Simulation summary

GGA-PBEsol gives In2AlAs3 (P-3m1) a crystallographic density D_x of 6.307 g/cm³, a ⟨d_NN⟩ of 2.726 angstrom, a cell length a of 3.915 angstrom, a c-axis lattice parameter of 9.548 angstrom and an average distance from the As site to its 6 nearest neighbors of 2.767 angstrom.
When SrTiO3 (Pm-3m) is measured, the density is 5.18 g/cm³ (cubic perovskite, 298 K) and a = 3.9 Å (cubic perovskite, ceramic, 298 K, powder XRD). LDA gives cubic SrTiO3 (Pm-3m) a crystallographic density D_x of 5.291 g/cm³, a ⟨d_NN⟩ of 2.091 angstrom, a cell length a of 3.862 angstrom and an average distance from the Ti site to its 6 nearest neighbors of 1.931 angstrom.
GGA-PBEsol gives SrSc2TiO6 (R32) a crystallographic density D_x of 4.316 g/cm³, a ⟨d_NN⟩ of 1.955 angstrom, a cell length a of 5.525 angstrom, a c-axis lattice parameter of 14.03 angstrom and an average distance from the Sc site to its 6 nearest neighbors of 2.105 angstrom.
GGA-PBEsol gives PbHgZn6S8 (P3m1) a crystallographic density D_x of 5.140 g/cm³, a ⟨d_NN⟩ of 2.382 angstrom, a cell length a of 3.850 angstrom, a c-axis lattice parameter of 26.59 angstrom and an average distance from the Pb site to its 4 nearest neighbors of 2.783 angstrom.
r²SCAN predicts that Pb3Ge5 (C222) has a crystallographic density D_x of 8.503 g/cm³, a ⟨d_NN⟩ of 2.752 angstrom, a cell length a of 3.164 angstrom, a unit cell dimension b of 7.075 angstrom, a c-axis lattice parameter of 17.18 angstrom and an average distance from the Ge site to its 6 nearest neighbors of 2.837 angstrom.
When Ag3AsO4 (P-43n) is measured, the density is 6.66 g/cm³ (298 K) and a = 6.12 Å (cubic (H2_1)). GGA-PBE predicts that Ag3AsO4 (P-43n) has a crystallographic density D_x of 6.370 g/cm³, a ⟨d_NN⟩ of 1.981 angstrom and a cell length a of 6.224 angstrom.
LDA gives Sn3SSeTe (P3m1) a crystallographic density D_x of 6.326 g/cm³, a ⟨d_NN⟩ of 2.928 angstrom, a cell length a of 4.198 angstrom, a c-axis lattice parameter of 10.23 angstrom and an average distance from the Sn site to its 6 nearest neighbors of 2.966 angstrom.
GGA-PBE predicts that KScHg2F8 (Cm) has a crystallographic density D_x of 4.006 g/cm³, a ⟨d_NN⟩ of 2.128 angstrom, a cell length a of 19.25 angstrom, a unit cell dimension b of 4.086 angstrom, a c-axis lattice parameter of 6.923 angstrom and a lattice parameter β (conventional cell) of 104.1 deg.
Experiment gives SbF3 (Ama2) a density of 4.4 g/cm³ (298 K). GGA-PBE predicts that SbF3 (Fm-3m) has a crystallographic density D_x of 6.451 g/cm³, a ⟨d_NN⟩ of 2.463 angstrom, a cell length a of 5.688 angstrom and an average distance from the Sb site to its 8 nearest neighbors of 2.463 angstrom.
r²SCAN gives ZrWSi (P-62m) a crystallographic density D_x of 10.01 g/cm³, a ⟨d_NN⟩ of 2.635 angstrom, a cell length a of 7.043 angstrom, a c-axis lattice parameter of 3.512 angstrom and an average distance from the W site to its 12 nearest neighbors of 2.892 angstrom.
GGA-PBEsol gives Se3MoO12 (P4mm) a crystallographic density D_x of 3.835 g/cm³, a ⟨d_NN⟩ of 1.707 angstrom, a cell length a of 5.034 angstrom, a c-axis lattice parameter of 8.969 angstrom and an average distance from the Se site to its 5 nearest neighbors of 1.780 angstrom.
GGA-PBE predicts that CaNi2GaSi (I4mm) has a crystallographic density D_x of 5.183 g/cm³, a ⟨d_NN⟩ of 2.479 angstrom, a cell length a of 4.062 angstrom, a c-axis lattice parameter of 9.913 angstrom and an average distance from the Ca site to its 22 nearest neighbors of 3.383 angstrom.
r²SCAN predicts that ordered ZnSe0.25Te0.75 (I-42m) has a crystallographic density D_x of 5.562 g/cm³, a ⟨d_NN⟩ of 2.541 angstrom, a cell length a of 6.002 angstrom, a c-axis lattice parameter of 11.99 angstrom and an average distance from the Zn site to its 4 nearest neighbors of 2.600 angstrom.
Experimentally, Nb3Au (Pm-3n) has a = 5.21 Å (A15). GGA-PBEsol gives A15 Nb3Au a crystallographic density D_x of 11.44 g/cm³, a ⟨d_NN⟩ of 2.661 angstrom, a cell length a of 5.169 angstrom and an average distance from the Au site to its 12 nearest neighbors of 2.890 angstrom.
GGA-PBEsol gives Na2Li2AsBr (R3m) a crystallographic density D_x of 2.354 g/cm³, a ⟨d_NN⟩ of 2.689 angstrom, a cell length a of 4.673 angstrom, a c-axis lattice parameter of 24.02 angstrom and a d_avg (Na site to first-shell neighbours) of 2.982 angstrom.
In experiments on GeS2 (Fdd2), the density is 2.94 g/cm³ (orthorhombic, single crystal) and a = 11.66, b = 22.34, c = 6.86 Å (diffraction, on the paper's own axes). PBE+D3(BJ) predicts that orthorhombic GeS2 (Fdd2) has a crystallographic density D_x of 3.018 g/cm³, a ⟨d_NN⟩ of 2.234 angstrom, a cell length a of 11.78 angstrom, a unit cell dimension b of 22.50 angstrom, a c-axis lattice parameter of 6.815 angstrom and a min. NN distance for Ge of 2.228 angstrom.
As measured, MgLiBi (F-43m) has a = 6.75 Å (295 K, powder X-ray diffraction). GGA-PBEsol gives MgLiBi (F-43m) a crystallographic density D_x of 5.878 g/cm³, a ⟨d_NN⟩ of 2.804 angstrom, a cell length a of 6.475 angstrom and an average distance from the Li site to its 8 nearest neighbors of 2.804 angstrom.
GGA-PBEsol predicts that ZrVSi2 (Immm) has a crystallographic density D_x of 5.381 g/cm³, a ⟨d_NN⟩ of 2.559 angstrom, a cell length a of 3.570 angstrom, a unit cell dimension b of 4.566 angstrom, a c-axis lattice parameter of 7.509 angstrom and an average distance from the Zr site to its 12 nearest neighbors of 2.818 angstrom.
When LuMg (Pm-3m) is measured, a = 3.727 Å (CsCl type, 298 K). GGA-PBE gives B2 LuMg a crystallographic density D_x of 6.377 g/cm³, a ⟨d_NN⟩ of 3.230 angstrom, a cell length a of 3.730 angstrom and an average distance from the Mg site to its 8 nearest neighbors of 3.230 angstrom.
When LiGaO2 (orthorhombic, Pna21) is measured, the density is 4.17 g/cm³ (single crystal). GGA-PBEsol gives LiGaO2 (Fd-3m) a crystallographic density D_x of 5.135 g/cm³, a ⟨d_NN⟩ of 2.034 angstrom and a cell length a of 8.254 angstrom.
GGA-PBE predicts that HfSn3O8 (Immm) has a crystallographic density D_x of 7.243 g/cm³, a ⟨d_NN⟩ of 2.092 angstrom, a cell length a of 6.838 angstrom, a unit cell dimension b of 6.864 angstrom, a c-axis lattice parameter of 12.95 angstrom and an average distance from the Sn site to its 6 nearest neighbors of 2.096 angstrom.
r2SCAN+rVV10 gives ordered SrSn0.5Ge0.5F4 (P4mm) a crystallographic density D_x of 4.870 g/cm³, a ⟨d_NN⟩ of 2.204 angstrom, a cell length a of 4.178 angstrom, a c-axis lattice parameter of 10.13 angstrom and a d_avg (Sr site to first-shell neighbours) of 2.678 angstrom.
r²SCAN predicts that CSi2 (P3m1) has a crystallographic density D_x of 3.084 g/cm³, a ⟨d_NN⟩ of 2.045 angstrom, a cell length a of 2.862 angstrom, a c-axis lattice parameter of 20.69 angstrom and an average distance from the C site to its 4 nearest neighbors of 1.757 angstrom.
r²SCAN gives ordered PbSn0.5Ge0.5 (P-4m2) a crystallographic density D_x of 7.134 g/cm³, a ⟨d_NN⟩ of 2.810 angstrom, a cell length a of 4.632 angstrom, a c-axis lattice parameter of 6.570 angstrom and an average distance from the Pb site to its 4 nearest neighbors of 2.841 angstrom.
r²SCAN predicts that LiSr2ReO6 (P4/mmm) (P4/mmm ordering, 67% unlike pairs) has a crystallographic density D_x of 6.325 g/cm³ and a ⟨d_NN⟩ of 2.067 angstrom.
Measurements on unstrained RbF (rock salt, Fm-3m) find a density of 3.843 g/cm³ (300 K, X-ray density). GGA-PBE gives rock salt RbF (under biaxial strain of -2% in the (110) plane) a crystallographic density D_x of 3.752 g/cm³, a ⟨d_NN⟩ of 2.814 angstrom, a d_min(Rb–first shell) of 2.814 angstrom, a largest Rb–ligand distance in the first coordination shell of 2.867 angstrom and an out-of-plane strain ε_⊥ for the (110) orientation of 1.661 %.
In the lab, Cu (phase not stated) shows a density of 8.96 g/cm³ (cubic). GGA-PBE gives bcc Cu a crystallographic density D_x of 8.765 g/cm³, a ⟨d_NN⟩ of 2.501 angstrom, a cell length a of 2.888 angstrom and a min. NN distance for Cu of 2.501 angstrom.
In experiments on GaPO4 (P3121), the density is 3.54 g/cm³ (trigonal (quartz form), X-ray density) and a = 4.903, c = 11.051 Å (291 K, powder X-ray diffraction). LDA gives alpha-GaPO4 (P3121) a crystallographic density D_x of 3.703 g/cm³, a ⟨d_NN⟩ of 1.580 angstrom, a cell length a of 4.831 angstrom, a c-axis lattice parameter of 10.96 angstrom and an average distance from the Ga site to its 4 nearest neighbors of 1.812 angstrom.
GGA-PBEsol predicts that NaMgHBr2 (P2/m) has a crystallographic density D_x of 3.326 g/cm³, a ⟨d_NN⟩ of 2.467 angstrom, a cell length a of 3.710 angstrom, a unit cell dimension b of 3.762 angstrom, a c-axis lattice parameter of 7.444 angstrom and a lattice parameter β (conventional cell) of 90.17 deg.
GGA-PBEsol predicts that Fe3Pb2 (R-3m) has a crystallographic density D_x of 11.54 g/cm³, a ⟨d_NN⟩ of 2.585 angstrom, a cell length a of 5.394 angstrom, a c-axis lattice parameter of 19.94 angstrom and an average distance from the Fe site to its 11 nearest neighbors of 2.693 angstrom.
GGA-PBE gives CdIn4As4O (R3m) a crystallographic density D_x of 5.421 g/cm³, a ⟨d_NN⟩ of 2.524 angstrom, a cell length a of 4.288 angstrom, a c-axis lattice parameter of 51.20 angstrom and an average distance from the O site to its 4 nearest neighbors of 2.437 angstrom.
GGA-PBE gives CrTaN2 (P4/mmm) (opposite spins on successive (110) layers) a crystallographic density D_x of 10.80 g/cm³ and a ⟨d_NN⟩ of 2.138 angstrom.